{"compound": "Nb3MoCo12", "space_group": "P4/mmm", "method": "DFT-PBE", "lattice constant a [Å]": 7.238, "lattice constant c [Å]": 3.615, "density [g/cm³]": 9.486, "mean distance to the nearest neighbour [Å]": 2.533, "shortest distance from Mo to its first shell of neighbours [Å]": 2.525, "longest distance from Mo to its first shell of neighbours [Å]": 2.530}
{"compound": "Ti3NbSi2Ge2", "space_group": "Pmmm", "system": "at 8 GPa", "method": "DFT (r2SCAN)", "lattice constant a [Å]": 3.586, "lattice constant b [Å]": 4.412, "lattice constant c [Å]": 7.456, "density [g/cm³]": 6.166, "mean distance to the nearest neighbour [Å]": 2.577, "shortest distance from Ti to its first shell of neighbours [Å]": 2.553}
{"compound": "YMoSi", "space_group": "P4/nmm", "method": "DFT (r2SCAN)", "remark": "doubtful: it includes the strain energy of another functional's geometry", "energy of formation [eV per atom]": -0.56}
{"compound": "HfMg3O9Sn2", "space_group": "P4/mmm, no. 123", "method": "SevenNet-l3i5 (machine-learned potential)", "lowest optical phonon at the zone centre (negative if imaginary) [cm⁻¹]": -274.3}
{"compound": "Co2IrSi6", "space_group": "Immm, no. 71", "method": "DFT (LDA)", "volume [Å³ per atom]": 13.2}
{"compound": "CuPt-ordered GaAs0.5Sb0.5", "space_group": "R3m, no. 160", "system": "at 1.5 GPa", "method": "DFT-PBEsol", "volume [Å³ per atom]": 25.0}
{"compound": "Al3As2Sb", "space_group": "P3m1, no. 156", "system": "-0.75% uniaxial strain along [1-100]", "method": "PBE0@PBE", "theoretical smallest direct gap [eV]": 1.686}
{"compound": "B2FeNi3", "space_group": "Fmm2, no. 42", "system": "+1% uniaxial strain along [010]", "method": "DFT-PBEsol", "remark": "not the ground state", "theoretical band gap [eV]": 0.00}
{"compound": "elemental tin", "space_group": "Fm-3m, no. 225", "method": "revTPSS", "density of states within about 0.2 eV of the Fermi level [states/eV per atom]": 0.523, "mean Fermi velocity [10⁵ m/s]": 15.44}
{"compound": "fluorite O2Pr", "system": "at 4 GPa", "method": "DFT-PBEsol", "density of states within about 0.2 eV of the Fermi level [states/eV per atom]": 2.547, "mean Fermi velocity [10⁵ m/s]": 0.476, "spin polarisation near the Fermi level [%]": 100, "largest spin moment on one atom [μB]": 1.115, "measured": "O2Pr (Fm-3m) at ambient pressure: ordered moment = 0.6 μB (for Pr, low temperature, approximate value)"}
{"compound": "C4Sn3Zr", "space_group": "P-43m, no. 215", "method": "RPBE", "hole mass (harmonic mean over directions) [m_e]": 0.725}
{"compound": "LaCuOS", "space_group": "P4/nmm", "system": "+1% biaxial strain in the (110) plane", "method": "DFT-PBE", "static permittivity": 26.2}
{"compound": "Al2As5Ga4P", "space_group": "P3m1, no. 156", "method": "MACE-MPA-0 (machine-learned potential)", "remark": "without LO-TO splitting", "top optical phonon [cm⁻¹]": 346}
{"compound": "lithium alanate", "space_group": "I41/a, no. 88", "system": "+2% uniaxial strain along [001], other dimensions held", "method": "DFT-PBEsol", "energy relative to the unstrained cell [meV/atom]": 0.384, "uniaxial stress, positive in tension [GPa]": 1.074}
{"compound": "ordered GaTe0.5Se0.5", "space_group": "P-6m2, no. 187", "system": "-1% biaxial strain in the (0001) plane", "method": "PET-OMat-S+D3(BJ) (machine-learned potential)", "volume [Å³ per atom]": 26.8}
{"compound": "O7ScTi2Y", "space_group": "C2, no. 5", "system": "-1% uniaxial strain along [100]", "method": "SevenNet-l3i5 (machine-learned potential)", "volume [Å³ per atom]": 14.2}
{"compound": "Sb3Y5", "space_group": "P63/mcm, no. 193", "system": "+1% uniaxial strain along [1-100]", "method": "PET-MAD-S 1.6 (machine-learned potential)", "volume [Å³ per atom]": 27.7}
{"compound": "CsCl-type ruthenium monosilicide", "space_group": "Pm-3m, no. 221", "method": "MS2", "volume [Å³ per atom]": 12.4}
{"compound": "ordered CaSe0.5Te0.5", "space_group": "P-6m2, no. 187", "method": "DFT-PBEsol", "density [g/cm³]": 4.176, "mean distance to the nearest neighbour [Å]": 3.030, "lattice constant a [Å]": 4.228, "lattice constant c [Å]": 7.364, "mean distance from the Ca site to its 7 nearest neighbours [Å]": 3.121}
{"compound": "Co2PdSi6", "space_group": "P-3m1, no. 164", "system": "-3% biaxial strain in the (10-10) plane", "method": "PET-OMAD-S (machine-learned potential)", "energy relative to the unstrained cell [meV/atom]": 17.05, "mean in-plane stress, positive in tension [GPa]": -6.476}
{"compound": "Al2CS", "space_group": "P3m1, no. 156", "system": "-0.8% biaxial strain in the (11-20) plane", "method": "hybrid DFT (HSE06)", "theoretical smallest direct gap [eV]": 3.257}
{"compound": "cubic perovskite strontium zirconium trioxide", "method": "DFT (r2SCAN)", "volume [Å³ per atom]": 14.3, "measured": "SrZrO3 (Pnma): volume = 13.79 Å³/atom (diffraction)"}
{"compound": "CaCu2La2O6", "space_group": "I4/mmm, no. 139", "method": "SevenNet-0 (machine-learned potential)", "volume [Å³ per atom]": 13.1}
{"compound": "rutile-type iridium(IV) oxide", "method": "PET-MAD-S 1.6 (machine-learned potential)", "volume [Å³ per atom]": 10.6, "measured": "volume = 10.68 Å³/atom (diffraction)"}
{"compound": "MoRe6Co", "space_group": "P-6m2", "method": "DFT-PBEsol", "energy of formation [eV per atom]": 0.06}
{"compound": "N3Nb2Ti", "space_group": "I4/mmm, no. 139", "method": "PET-OMat-S (machine-learned potential)", "lowest optical phonon at the zone centre (negative if imaginary) [cm⁻¹]": 96.49}
{"compound": "ordered Mg0.5Zn0.5O", "space_group": "P3m1, no. 156", "system": "+1.5% uniaxial strain along [0001]", "method": "rigid-ion Morse (force field)", "energy relative to the unstrained cell [meV/atom]": 0.625, "uniaxial stress, positive in tension [GPa]": 1.198}
{"compound": "CoCuPt2", "space_group": "I-4m2, no. 119", "method": "SevenNet-l3i5 (machine-learned potential)", "shear modulus (Hill average) [GPa]": 46.77, "Young's modulus (Hill average) [GPa]": 131.0, "elastic constant C11 [GPa]": 248.2, "elastic constant C12 [GPa]": 233.6, "elastic constant C13 [GPa]": 184.3, "elastic constant C33 [GPa]": 283.2}
{"compound": "ordered CdS0.75Se0.25", "space_group": "P3m1, no. 156", "method": "r2SCAN+D3(BJ)-ATM", "lowest optical phonon at the zone centre (negative if imaginary) [cm⁻¹]": 29.32}
{"compound": "Sr2IrVO6", "space_group": "I4/m", "method": "optB88-vdW", "remark": "doubtful: the gap is so narrow that the bands may be inverted", "hole mass (harmonic mean over directions) [m_e]": 1.792}
{"compound": "AgLiNbO6Ta", "space_group": "R3, no. 146", "method": "MACE-MPA-0 (machine-learned potential)", "volume [Å³ per atom]": 12.0}
{"compound": "Hf3N7Zr4", "space_group": "C2/m, no. 12", "system": "+1% biaxial strain in the (100) plane", "method": "DFT (LDA)", "theoretical band gap [eV]": 0.00}